Computed values

Task: estimate the DFT (PBE) result for a neutral Ti-on-Ta antisite defect in TiTaN₂ (P3̄m1) (supercell size: 36 atoms).
Answer: electronic density of states near the Fermi level (within about 0.4 eV) 0.545 states/eV per atom

Q: What does DFT (r2SCAN) give for a neutral Te vacancy defect (next to 1 Cd and 3 Hg) in ordered Cd₀.₅Hg₀.₅Te (P3m1) (36-atom host supercell, chemical potentials taken from the elemental phases) (remark: doubtful: it includes the strain energy of another functional's geometry)?
A: The E_f is 2.0 eV.

Q: What does DFT (PBE) give for a neutral Sc interstitial in ScAu₃ (P6₃/mmc) (supercell size: 24 atoms)?
A: The electronic density of states near the Fermi level (within about 0.4 eV) is 0.512 states/eV per atom.

Task: estimate the TPSS result for PbSbAsO₆ (P312).
Answer: CBM effective mass 0.36 mₑ

Q: What does DFT (PBE) give for an ordered In₀.₈Al₀.₂P(112̄0) slab (R3m) (6.2 Å thick film)?
A: The ionization potential (IP) is 5.3 eV.

Task: estimate the SevenNet-0+D3(BJ) (machine-learned potential) result for a neutral Mg-on-Zn antisite defect (site 5 of 5) in MgZn₅O₆ (P3m1) (36-atom host supercell, chemical potentials taken from the elemental phases).
Answer: E_f -2.5 eV

Task: estimate the DFT (PBEsol) result for the (11-20) surface of Ga3PAs2 (P3m1) (3.9 Å film).
Answer: conduction band minimum below the vacuum level 3.7 eV

Task: estimate the SevenNet-0 (machine-learned potential) result for a neutral O vacancy defect (next to 1 Nb and 1 Ta) in TaNbO₅ (Pmc2₁) (28-atom host supercell, chemical potentials taken from the elemental phases).
Answer: E_f 4.3 eV

Q: What does DFT (LDA) give for a (110)-oriented slab of SnO₂ (roughly 7 Å in thickness, outermost Sn sites occupied by Nb)?
A: The calculated bandgap energy is 0.0 eV.

Q: What does HSE06@PBE give for the (110) surface of zinc-blende SiGe (F-43m) (5.9 Å film, hydrogen-capped)?
A: The calculated bandgap energy is 2.2 eV.
Measurements on Si0.5Ge0.5 (alloy, amorphous) find an optical gap of 1.43 eV (film, hydrogenated a-Si,Ge:H, about 50 at.% Ge, magnetron sputtered, Tauc plot).

Q: What does DFT (PBEsol) give for an ordered Sn₀.₅Si₀.₅O₂(010) slab (Cmmm) (6.4 Å thick film)?
A: The mean NN distance is 1.849 Å, the film thickness measured between the outermost atomic centers is 5.806 Å and the closest atom–atom distance is 1.734 Å.

Task: estimate the DFT (r2SCAN) result for a neutral C vacancy defect (site 1 of 3) in ordered Sn₀.₂Si₀.₈C (I4̄m2) (50-atom host supercell, chemical potentials taken from the elemental phases).
Answer: E_f 4.9 eV

Q: What does DFT (r2SCAN) give for SrCaTiSnO₆ (Pmmm) (remark: doubtful: the cell and its end members may not have kept one structure)?
A: The mixing energy relative to Sr₂TiSnO₆ and Ca₂TiSnO₆ in the P4/mmm structure is 1.165 meV per atom.

Q: What does MACE-MPA-0 (machine-learned potential) give for the (10-10) surface of FePd (P63/mmc) (4.6 Å film)?
A: The γ_surf is 1.4 J/m^2.

Q: What does DFT (LDA) give for a Heusler MnNi₂Ge(110) slab (Fm3̄m) (4.1 Å thick film) (remark: doubtful: it includes the strain energy of another functional's geometry)?
A: The γ_surf is 1.8 J/m^2.

Task: estimate the DFT (PBEsol) result for a neutral Zn interstitial in Ba₂ZnO₃ (C2/c) (supercell size: 24 atoms).
Answer: calculated largest energy gap near the Fermi level 1.706 eV and calculated occupied-unoccupied gap 1.706 eV

Task: estimate the DFT (LDA) result for an YGaAl₂N₄(010) slab (C2/m) (6.1 Å thick film).
Answer: conduction band minimum below the vacuum level 3.0 eV

Q: What does PBE+D3 give for a sheet of BiSbSeTe2 (C2/m) (1 layer)?
A: The ionization potential (IP) is 5.0 eV.

Q: What does DFT (LDA) give for K5NaSb2 (P3m1)?
A: The mixing energy relative to Na₃Sb and K₃Sb in the P63/mmc structure is 18.10 meV per atom.

Q: What does PBE+D3(BJ) give for ordered Zr₀.₅Ti₀.₅Te₂ (P2/m)?
A: The electronic density of states near the Fermi level (within about 0.4 eV) is 0.436 states/eV per atom.

Task: estimate the DFT (PBEsol) result for a rock-salt MgO(001) slab (10.5 Å thick film).
Answer: γ_surf 1.0 J/m^2
In the lab, it shows a surface energy of 1.2 J/m² (rock-salt, (001) face).

Q: What does DFT (PBEsol) give for a Pd-for-Ni substitution (site 2 of 3) in Ni₃CuAl₄ (P4/mmm) (1-in-12 replacement)?
A: The electronic density of states near the Fermi level (within about 0.4 eV) is 0.318 states/eV per atom.

Q: What does DFT (r2SCAN) give for Ba₂Sr₃Ta₂Nb₂O₁₅ (P3m1)?
A: The hole effective mass (harmonic mean over directions) is 1.485 mₑ.

Task: estimate the MS2 result for wurtzite ZnSe (P63mc) (under +2% of biaxial strain in the (0001) plane).
Answer: calculated largest energy gap near the Fermi level 1.480 eV and calculated occupied-unoccupied gap 1.480 eV
In experiments on unstrained ZnSe (wurtzite, P63mc), the band gap is 2.8 eV (0 K, direct).

Task: estimate the MACE-MPA-0 (machine-learned potential) result for YMn₆Sn₃SiGe₂ (P6̄m2).
Answer: shear modulus (VRH average) 71.81 GPa, VRH Young's modulus 172.8 GPa, ω_max(Γ) of the simulation cell 253.5 cm^-1, mixing energy relative to YMn₆Sn₄Ge₂ and YMn₆Si₄Ge₂ in the P6/mmm structure 37.65 meV per atom, isotropic Poisson ratio (VRH) 0.203 and polycrystalline longitudinal elastic wave velocity vl 5.078 km/s

Task: estimate the RPBE result for a NaCl-type InP(001) slab (13.7 Å thick film) (remark: doubtful: it includes the strain energy of another functional's geometry).
Answer: γ_surf 0.2 J/m^2
In the lab, InP (F-43m) shows a surface energy of 0.86 J/m² (single crystal, (110) face, indentation bend fracture).

Task: estimate the PET-MAD-S 1.6 (machine-learned potential) result for TaNbN (P31m).
Answer: shear modulus (VRH average) 97.91 GPa, VRH Young's modulus 257.1 GPa, single-crystal elastic constant C11 348.3 GPa, single-crystal elastic constant C12 142.3 GPa, single-crystal elastic constant C13 187.2 GPa and single-crystal elastic constant C33 330.1 GPa

Q: What does MS2 give for BiSeBr (Pnma)?
A: The CBM effective mass is 0.42 mₑ.

Task: estimate the DFT (r2SCAN) result for YRu₂Si₂ (I4/mmm).
Answer: cell parameter a 4.168 Å and unit cell dimension c 9.532 Å
In the lab, YRu2Si2 (I4/mmm) shows a = 4.158, c = 9.546 Å (ThCr2Si2-type body-centered tetragonal, quoted experimental structure).

Q: What does DFT (PBE) give for an Au₂Cu(0001) slab (P3̄m1) (13.4 Å thick film)?
A: The work function is 4.8 eV.

Task: estimate the DFT (r2SCAN) result for an Al-for-Ge substitution (site 1 of 2) in HfZrGe₂O₈ (C2) (1-in-4 replacement).
Answer: cell parameter a 6.883 Å, lattice parameter b 10.50 Å, unit cell dimension c 4.866 Å, average bond length at the dopant site (4 nearest neighbors) 1.795 Å and atomic volume change ΔΩ/Ω0 -0.166 %

Task: estimate the DFT (PBEsol) result for a neutral Zn vacancy (site 1 of 2) in MgZn2O3 (P63mc) (48-atom cell, from the pure elements).
Answer: E_f 5.7 eV